Simulation summary

lanthanum oxysulfate [C2/c] by HSEsol -> cell volume per atom 13.3 Å3/atom
szomolnokite (FeSO4·H2O) by PBE0, Reuss's bound, as under hydrostatic pressure -> bulk modulus K 44 GPa; vs experiment: bulk modulus = 45 GPa (high-pressure diffraction)
CsCl-type cesium iodide by PBE0 -> optical dielectric constant 3.03; vs experiment: electronic permittivity = 3 (mid-infrared, as embedding medium)
pyrochlore Sn2Ta2O7 by SCAN -> cell volume per atom 13.6 Å3/atom; vs experiment: volume = 13.08 Å³/atom (diffraction)